crystal, space group, system, functional, result, observed
SrTiO3, "P4/mbm, tetragonal", -, PBE, mean atomic volume 12.2 Å³ per atom, SrTiO3 (Pm-3m): volume = 11.91 Å³/atom (diffraction)
RuPdZn2, "Pmm2, orthorhombic", ε_biax = +1% in the (010) plane, LDA, density of states within about 0.2 eV of the Fermi energy 0.733 states/eV per atom; average electron speed at the Fermi level 3.550 10⁵ m/s; energy relative to the unstrained structure 2.138 meV per atom; half-trace of the in-plane stress tensor (compression negative) 2.686 GPa, -
CoIr3, "Pmmm, orthorhombic", -, PBEsol, mean atomic volume 13.2 Å³ per atom, -
SiCO4, "C2221, orthorhombic", 15 GPa, PBE, mean atomic volume 8.8 Å³ per atom, -